Simulation summary

## tetragonal bismuthyl iodide [P4/nmm]
LDA results
volume: 23 Å³/atom
experiment: volume 24.34 Å³/atom (295 K, diffraction)

## rocksalt lanthanum monoselenide
r²SCAN results
lattice constant a: 6.105 Å
experiment: a = 6.066 Å (NaCl type)

## osmium(IV) oxide [P4_2/mnm]
PBE0 results
remark: in its own antiferromagnetic order
magnetic moment: 0.0 μB/atom

## lorandite (TlAsS2)
PBE+D3 results
remark: D3 may have made this false
calculated band gap: 1.7 eV
experiment: band gap 1.8 eV (lorandite)